Simulation summary

orthorhombic ScNbSi (Fmmm) by r2SCAN -> longest center-to-vertex distance in the Nb coordination polyhedron 3.521 angstrom
Cu2CdSnO4 (I4mm) by rev-vdW-DF2 -> electronic DOS in a window of about ±0.2 eV centered on the Fermi energy 0.397 states/eV per atom
2H-SiC (P63mc), -1% biaxial strain in the (11-20) plane by MACE-MPA-0 (machine-learned potential) -> lowest q = 0 optical phonon frequency ν$_{opt}$ (minus sign if imaginary) 258.0 cm⁻¹
In3AlO6 (R3) by PBEsol -> bulk modulus B 178 GPa
TiS$_{2}$, ultrathin sheet by PBE -> CBM depth below vacuum 5.72 eV
rhombohedral Ti$_{4}$C$_{2}$Ge (R3m) by LDA (remark: doubtful: it includes the strain energy of another functional's geometry) -> E$_{f}$ -0.30 eV/atom
La2Ag2Ti3O10 (I4/mmm), at 2.5 GPa by LDA -> lattice constant a 3.783 angstrom, unit-cell edge length c 27.58 angstrom, ρ$_{calc}$ 6.707 g/cm3, average nearest-neighbor distance ⟨d$_{NN}$⟩ 1.970 angstrom, shortest O–neighbor distance in the first coordination shell 1.731 angstrom, longest center-to-vertex distance in the O coordination polyhedron 1.944 angstrom; vs experimental value: La2Ag2Ti3O10 (I4/mmm) at ambient pressure: a = 3.825, c = 28.884 Å (diffraction)
rhombohedral MgPbSSe (R3m) by PBE -> E$_{f}$ -0.89 eV/atom
tetragonal In$_{3}$GaP$_{4}$ (P$\bar{4}$m2), +0.8% biaxial strain in the (001) plane by MACE-MPA-0+D3(BJ) (machine-learned potential) -> atomic volume 24.7 Å^3/atom
rhombohedral RuCu$_{2}$Al (R$\bar{3}$m), on the lattice of AgCu2Al by PBE -> electronic DOS in a window of about ±0.2 eV centered on the Fermi energy 0.677 states/eV per atom
In2Ga3BN6 (P3m1) by PET-OMAD-S (machine-learned potential) -> atomic volume 11.8 Å^3/atom
LaBiAl2O6 (R32), +1.5% biaxial strain in the (0001) plane, other dimensions held by WC -> calculated lowest direct bandgap 2.495 eV
InP by PBE -> isotropic shear modulus μ (Hill approximation) 31.31 GPa, Hill-averaged Young's modulus 79.87 GPa, energy relative to wurtzite -5.77 meV atom⁻¹; vs experimental value: shear modulus = 34.3 GPa (isotropic average of measured elastic constants), Young's modulus = 86 GPa
tetragonal In$_{2}$NAs (P$\bar{4}$m2) by LDA -> average Fermi velocity 2.717 10⁵ m/s
CaGd3Si8 (R32) by PBE+U -> calculated gap between occupied and unoccupied bands at the sampled k-points (may overestimate the band gap, reported as 0 below 0.1 eV) 0.00 eV
Pb2LaNbO6 (Pmm2), -3% uniaxial strain along [001], other dimensions held by PBE (remark: doubtful) -> harmonic average of the effective mass of holes over crystal directions 0.924 m0
GaSb by PBEsol -> isotropic shear modulus μ (Hill approximation) 31.14 GPa, Hill-averaged Young's modulus 77.95 GPa, elastic constant C$_{11}$ 81.55 GPa, elastic constant C$_{12}$ 37.72 GPa, elastic constant C$_{44}$ 39.40 GPa, Voigt-Reuss-Hill Poisson ratio ν$_{VRH}$ 0.252; vs experimental value: shear modulus = 34.2 GPa (isotropic average of measured elastic constants), Young's modulus = 85 GPa (polycrystal, 298 K), C11 = 88 GPa, C12 = 41.2 GPa (302 K, ultrasonic pulse-echo), C44 = 43.22 GPa (cubic), Poisson's ratio = 0.248 (isotropic average of measured elastic constants)
Cd5S4Se (I4/mmm) by LDA -> E$_{f}$ -0.57 eV/atom
trigonal GaAlN$_{2}$ (P3m1) by LDA -> atomic volume 10.7 Å^3/atom
trigonal RhCo$_{6}$Ni$_{5}$ (P3m1), +1.6% uniaxial strain along [0001], other dimensions held by PBE -> electronic DOS in a window of about ±0.4 eV centered on the Fermi energy 1.189 states/eV per atom, spin polarization around the Fermi energy -60.33 %, maximum site-projected spin moment 1.775 μ_B, elastic strain energy 3.393 meV atom⁻¹, axial stress under uniaxial loading (tensile positive) 5.751 GPa
monoclinic ScAlN$_{2}$ (Cm), +3% uniaxial strain along [001], other dimensions held by PBE -> elastic strain energy 4.972 meV atom⁻¹, axial stress under uniaxial loading (tensile positive) 4.565 GPa
trigonal LaInO$_{3}$ (P3m1) by revTPSS -> calculated E$_{g}$ 1.62 eV
orthorhombic MgMnSSe (Pmm2) by PBE (remark: not the ground state; without LO-TO splitting) -> highest optical phonon frequency at Γ 313 cm⁻¹
monoclinic Ni$_{3}$Sn$_{2}$Bi$_{2}$ (C2/m) by PBEsol (remark: doubtful: the k-mesh, or the interpolation on it, may be too coarse) -> electronic DOS in a window of about ±0.2 eV centered on the Fermi energy 0.452 states/eV per atom
HfTi3N4 (Cmmm), +2% biaxial strain in the (001) plane, other dimensions held by PBEsol -> average nearest-neighbor distance ⟨d$_{NN}$⟩ 2.157 angstrom, shortest Hf–neighbor distance in the first coordination shell 2.199 angstrom, longest center-to-vertex distance in the Hf coordination polyhedron 2.216 angstrom
trigonal Ga$_{3}$N$_{2}$Sb (P3m1), +1.5% biaxial strain in the (0001) plane by rev-vdW-DF2 -> atomic volume 17.1 Å^3/atom
AgAlO2 (P63/mmc), +4.5% biaxial strain in the (0001) plane by PBEsol -> static dielectric constant ε$_{0}$ 10.6
BaSnSe2Te (R3m) by r²SCAN+rVV10 -> calculated E$_{g}$ 0.00 eV
tetragonal NbNiAl$_{2}$ (I$\bar{4}$m2) by PBE (remark: doubtful: it includes the strain energy of another functional's geometry) -> E$_{f}$ -0.27 eV/atom
trigonal Ta$_{2}$TiC$_{3}$ (P$\bar{3}$m1), -1.2% uniaxial strain along [0001] by rev-vdW-DF2 -> electronic DOS in a window of about ±0.2 eV centered on the Fermi energy 0.315 states/eV per atom
hcp Rh (P63/mmc), +1.6% uniaxial strain along [11-20] by PBE -> calculated E$_{g}$ 0.00 eV; vs experimental value: unstrained Rh (Fm-3m): band gap = 0 eV (a metal, no gap)
orthorhombic NaHgHBr$_{2}$ (Pmmm), at 5 GPa by PBE -> bulk modulus B 51 GPa